Simulation summary

compound	space group	system	functional	result	experiment
Y2PdGa (10-1)	P21/m, No. 11	outermost layer Y, subsurface Y and Ga	r2SCAN meta-GGA	work function 3.2 eV	-
Pd(NO3)2	P21/c	self-trapped electron	r²SCAN+rVV10	trapping energy 0.65 eV; level below conduction band 1.26 eV; distortion energy 0.61 eV; hopping barrier 0.24 eV	-
ferroelectric SrBi2Ta2O9	-	bismuth-on-tantalum antisite defect (Bi(Ta)), at the defect's most favorable μ limit	r²SCAN with HSE06 band edges	formation energy with Fermi level in mid gap 1.12 eV	-
Ba5Ru2O10	P63/mmc, No. 194	-	r2SCAN meta-GGA	volume 16 Å³/atom	volume = 16.32 Å³/atom (293 K, diffraction)